Compound; Symmetry; Case; Functional; Remark; Result; experiment
ordered Sn₀.₅Ge₂.₅C; #156; -; r2SCAN meta-GGA; -; density of states within about 0.4 eV of the Fermi level 0.156 states/eV per atom; -
ordered ZrS₀.₅Se₁.₅; #164; -; GFN1-xTB (tight binding); doubtful: it relaxed to a cell whose proportions differ from the given one's by over 8%; density of states within about 0.4 eV of the Fermi level 0.610 states/eV per atom; -
SnSi5C4Ge2; P3m1; +1.5% biaxial strain in the (10-10) plane; rev-vdW-DF2; -; density of states within about 0.4 eV of the Fermi level 0.178 states/eV per atom; -
MgNd; #123; biaxial ε∥ = +1%, (001) plane; r2SCAN meta-GGA; -; "density of states within about 0.4 eV of the Fermi level 1.676 states/eV per atom; largest spin moment on one atom 3.134 μB; energy relative to the unstrained cell 12.40 meV/atom; mean in-plane stress, positive in tension -0.116 GPa"; MgNd (Pm-3m): ordered moment 2.56 μB (for Nd, give or take 0.1, at 1.6 K, by neutron diffraction, on a powder)
Zr3Al3C5; P63/mmc; +1% uniaxial strain along [0001]; DFT (PBEsol); -; "density of states within about 0.4 eV of the Fermi level 0.094 states/eV per atom; energy relative to the unstrained cell 1.229 meV/atom; uniaxial stress, positive in tension 3.286 GPa"; -
CuFe₅Se₆; #164; uniaxially strained by -3% along [11-20]; DFT (PBEsol); -; "density of states within about 0.4 eV of the Fermi level 0.981 states/eV per atom; energy relative to the unstrained cell 6.904 meV/atom; uniaxial stress, positive in tension -3.937 GPa"; -
monoclinic Nb₆C₅; #12; biaxial ε∥ = -2.4%, (001) plane; DFT (PBEsol); -; "density of states within about 0.4 eV of the Fermi level 0.328 states/eV per atom; energy relative to the unstrained cell 23.78 meV/atom; mean in-plane stress, positive in tension -13.31 GPa"; -
Fe₈Co₅Ni₃; #10; biaxial ε∥ = +0.8%, (001) plane; DFT (PBE); -; "density of states within about 0.4 eV of the Fermi level 0.959 states/eV per atom; spin polarisation near the Fermi level -67.09 %; largest spin moment on one atom 2.759 μB; energy relative to the unstrained cell 0.988 meV/atom; mean in-plane stress, positive in tension 1.972 GPa"; -
Ta₂WMoS₈; #25; uniaxially strained by +1.6% along [100]; PBE+D3(BJ); -; "density of states within about 0.4 eV of the Fermi level 0.410 states/eV per atom; energy relative to the unstrained cell 2.822 meV/atom; uniaxial stress, positive in tension 3.168 GPa"; -
NaLiSn₄O₆; #164; -; DFT (PBEsol); -; density of states within about 0.4 eV of the Fermi level 0.255 states/eV per atom; -
PtNiSi₂; #4; -; DFT (PBEsol); -; density of states within about 0.4 eV of the Fermi level 0.278 states/eV per atom; -
In₈WSSe₆; #156; pressurized to 1 GPa; rVV10; -; density of states within about 0.4 eV of the Fermi level 0.320 states/eV per atom; -
Nb₂W₂Se₅Te₃; #156; biaxial ε∥ = -0.5%, (0001) plane; rev-vdW-DF2; doubtful; density of states within about 0.4 eV of the Fermi level 0.434 states/eV per atom; -
TiMo₃S₈; #187; under biaxial strain of -3% in the (0001) plane, other dimensions fixed; rev-vdW-DF2; doubtful: the average over energy may be far from the value at the Fermi level itself, and can even change the other way; density of states within about 0.4 eV of the Fermi level 0.143 states/eV per atom; -
Zr₈CN₇; #12; uniaxially strained by +3.6% along [100]; optB88-vdW; -; density of states within about 0.4 eV of the Fermi level 0.308 states/eV per atom; -
Cu₂NiSe₃; #187; pressurized to 6 GPa; r2SCAN meta-GGA; doubtful; "density of states within about 0.4 eV of the Fermi level 0.551 states/eV per atom; spin polarisation near the Fermi level -30.20 %"; -